Calculated properties

nadorite (PbSbO2Cl); r²SCAN+rVV10; E_form -1.51 eV/atom
β-manganous sulfide [F-43m, #216]; r²SCAN+rVV10; highest magnetic moment on any atom 4.09 μ_B; saturation magnetization 0.00 T; E(lowest non-FM order) − E(FM) -210 meV per magnetic atom [observed: ordered moment = 5 μB (β, zinc blende, for Mn)]
Ti8C3N4 [P4_332, #212]; r²SCAN+rVV10; density 5.06 g/cm3; atomisation energy per atom 7.03 eV/atom; D(E_F) 0.316 per eV per atom
Ca2In2O5 [Pnma, #62]; r2SCAN; net spin moment 0.00 μ_B/atom
RaGe7N10 [Pc]; r2SCAN; computed E_g^dir 2.92 eV
BaYCuSe3 [Cmcm, #63]; AMSET (on r²SCAN's bands); μ_e in the photodiode 21.3 cm2/V·s; μ_p in the photodiode 16.1 cm2/V·s
dilithium metasilicate (Li2SiO3) [Cmc2_1, #36]; AMSET (on r²SCAN's bands); μ_p in the photodiode 6.1 cm2/V·s
Ca3Sn2N2 [I4/mmm, #139]; Boltzmann equation in the hybrid HSE06 (remark: without scattering by electrons; metallic, and in good metals electrons carry most of the heat; the lattice part leaves out scattering by electrons, so may be too high); max/min LTC anisotropy at 300 K (DFT-HSE06 + BTE) 1.41; phonon thermal conductivity κ_ph at 300 K in the direction of poorest heat conduction, calculated with HSE06 2.90 W/(m K); average κ_L at 300 K (HSE06, BTE) 3.69 W/(m K)
sodium iron trifluoride (NaFeF3) [Pnma, #62]; r²SCAN+U; mean atomic volume 12.1 Å3/atom [observed: NaFeF3 (Cmcm): volume = 11.95 Å³/atom (300 K, diffraction)]
MnCo3Ge2 [P-3m1, #164]; r2SCAN; mean atomic volume 11.7 Å3/atom
Ti2NbBi [P4_2/mmc, #131]; r²SCAN+rVV10; density 8.84 g/cm3; atomisation energy per atom 4.92 eV/atom; D(E_F) 0.76 per eV per atom
Al2SbSe4 [P4/nnc, #126]; AMSET without the carriers' screening of phonons (r²SCAN's bands fitted to HSE06's, with spin-orbit coupling); AMSET-calculated electron mobility μ_e at 900 K 1 cm2/V·s; maximum n-type power factor at 900 K (AMSET) 1.4 μW/(cm K²); Seebeck coefficient calculated with AMSET at 900 K and an electron concentration of 10¹⁹ cm⁻³ -537 μV K⁻¹; zT_max (n-type, 900 K, assumed κ_lat) 0.12; electron mobility μ_e at 900 K along the second-highest-mobility axis (AMSET) 1 cm2/V·s; 1/τ_POP (electrons, pure crystal, 900 K) 738.0 per ps